With r2SCAN+D4, we obtain for Sb2SeTe2 (R3m) (remark: doubtful: it includes the strain energy of another functional's geometry) an energy of formation of -0.15 eV per atom. With DFT (PBE), we obtain for the (100) Pd4S surface (P-42_1c, tetragonal) (d_slab = 5.2 Å) a mean distance to the nearest neighbour of 2.293 Å, a distance between the film's outermost nuclei of 4.275 Å and a shortest distance between two atoms of 2.278 Å. With DFT (r2SCAN), we obtain for a substitutional vanadium impurity at the chromium site in W2MoCrN4 (P-3m1, trigonal) (substitution level 1/4) (remark: doubtful) a lattice constant a of 2.851 Å, a lattice constant c of 11.16 Å, a mean distance from the doped site to its 6 nearest neighbours of 2.132 Å and a change in volume per atom of 1.796 %. With DFT (LDA), we obtain for the (110) ordered Rb0.5Na0.5F surface (P4/mmm, tetragonal) (d_slab = 5.3 Å) an ionization potential of 5.69 eV. Calculations on B4As3N (P-43m) with PET-OMAD-S+D3(BJ) (machine-learned potential) yield a bulk modulus of 180 GPa. Calculations on the (010) m-ZrO2 surface (d_slab = 10.4 Å) with rigid-ion Morse (force field) yield a surface energy of 3.88 J/m². Measurements on ZrO2 (monoclinic, P21/c) find a mean surface energy of 3.4 J/m² (surface enthalpy, anhydrous surface, averaged over facets, calorimetry on nanoparticles). With DFT (PBE), we obtain for a substitutional cadmium impurity at the gallium site in a sheet of InGa2Al3Te6 (substitution level 1/6) (remark: doubtful) a net spin moment of the cell of 0.996 μB. With DFT (r2SCAN), we obtain for a substitutional iron impurity at the tin site in BaAg2SnS4 (I222, orthorhombic) (substitution level 1/4) (remark: doubtful: the moment doesn't fit the electron count, so bands are partly filled on this k-mesh) a net spin moment of the cell of 5.022 μB and a largest spin moment on one atom of 3.711 μB. With PBE+D3(BJ), we obtain for a neutral hydrogen interstitial in TaMo3S8 (P-6m2, hexagonal) (36-atom supercell) a largest shift of a host atom of 0.090 Å. Calculations on the (11-20) ordered Hg0.6Zn0.4Se0.4Te0.6 surface (R3m, rhombohedral) (d_slab = 8.9 Å) with DFT (PBE) yield a surface energy of 0.09 J/m². Calculations on the (001) Fe4Co surface (I4/mmm, tetragonal) (d_slab = 21.4 Å) with DFT (PBE) yield a mean distance to the nearest neighbour of 2.451 Å, a distance between the film's outermost nuclei of 19.96 Å and a shortest distance between two atoms of 2.446 Å. Calculations on a substitutional cadmium impurity at the scandium site in ScGaZnO4 (R3m, rhombohedral) (substitution level 1/4) with DFT (LDA) (remark: doubtful: it includes the strain energy of another functional's geometry) yield a substitution energy of 8.15 eV. With DFT (r2SCAN), we obtain for the (110) ordered W0.5Mo0.5GeSi surface (C2/m, monoclinic) (d_slab = 12.0 Å) (remark: doubtful: it includes the strain energy of another functional's geometry) a surface energy of 1.88 J/m². With HSE06@PBE, we obtain for the (0001) surface of beta-Si3N4 (P63/m) (4.4 Å film) a calculated smallest direct gap of 2.783 eV. In the lab, bulk Si3N4 (Fd-3m) shows a band gap of 4.85 eV (powder, soft X-ray emission and absorption). With optB88-vdW, we obtain for TaMoS4 (P-6m2, hexagonal) a density of states within about 0.4 eV of the Fermi level of 0.334 states/eV per atom. Calculations on InAl2GaAs3Sb (Cm) with hybrid DFT (HSE06) yield a calculated band gap of 1.33 eV. Calculations on chalcopyrite CuTlSe2 with DFT (PBEsol) yield an energy of formation of -0.21 eV per atom. As measured, it has a formation enthalpy of -97.91 kJ/mol (298 K, EMF with Cu4RbCl3I2 solid electrolyte). Calculations on the (111) L12 TiZn3 surface (Pm-3m, cubic) (d_slab = 6.7 Å) with DFT (PBE) (remark: doubtful: it includes the strain energy of another functional's geometry) yield a surface energy of 1.54 J/m². With rVV10, we obtain for Cu2SO4 (Fddd, orthorhombic) (remark: doubtful) a hole mass (harmonic mean over directions) of 2.344 m_e. With PBE0@PBE, we obtain for GaS (R-3m, rhombohedral) a calculated smallest direct gap of 2.907 eV. Experiment gives GaS (3-layer polytype, R-3m) a band gap of 2.55 eV (film, room-temperature photoluminescence). With DFT (PBEsol), we obtain for the (010) ordered Hf0.5Zr0.5O2 surface (P2_1/m, monoclinic) (d_slab = 3.6 Å) a mean distance to the nearest neighbour of 1.981 Å, a distance between the film's outermost nuclei of 1.909 Å and a shortest distance between two atoms of 1.979 Å. With DFT (PBE), we obtain for the (110) Rb4HCl3 surface (P4/mmm, tetragonal) (d_slab = 6.5 Å) a calculated band gap of 3.13 eV. Calculations on ordered Sc0.5In0.5N (I4_1/amd, tetragonal) with DFT (PBEsol) yield a volume of 11.9 Å³ per atom. With DFT (r2SCAN), we obtain for the (100) ordered Sc0.75In0.25N surface (I4/mmm, tetragonal) (d_slab = 4.5 Å) an ionization potential of 4.03 eV. With mBJ, we obtain for In2ScGaAl4N8 (Cm) (remark: doubtful) a hole mass (harmonic mean over directions) of 0.993 m_e. Calculations on ordered Cd0.5Hg0.5S (R3m, rhombohedral) with hybrid DFT (HSE06) yield a calculated widest gap near the Fermi level of 1.225 eV and a calculated gap between filled and empty levels of 1.225 eV. With DFT (PBE), we obtain for a substitutional nitrogen impurity at the oxygen site (next to 1 Ga and 3 Zn) in InGaZnO4 (R3m, rhombohedral) (substitution level 1/16) a lattice constant a of 3.358 Å, a lattice constant c of 26.24 Å, a mean distance from the doped site to its 4 nearest neighbours of 1.998 Å and a change in volume per atom of 0.207 %. Calculations on the (11-20) HgAs2O6 surface (P-31m, trigonal) (d_slab = 9.9 Å) with DFT (PBEsol) yield an ionization potential of 7.04 eV. With PBE+D3(BJ), we obtain for ordered Sb2Se1.5Te1.5 (Pm, monoclinic) a volume of 29.5 Å³ per atom. Calculations on CsTlClBr (P4mm, tetragonal) with PET-OMAD-S (machine-learned potential) yield a bulk modulus of 12 GPa. Calculations on a neutral oxygen interstitial in Hf4C3N (Pm-3m, cubic) (vs. pure elements, 32 atoms/cell) with DFT (r2SCAN) (remark: doubtful) yield a defect formation energy of 0.42 eV. With Stillinger-Weber (force field), we obtain for CdHg2S3 (P3m1) a volume of 25.0 Å³ per atom.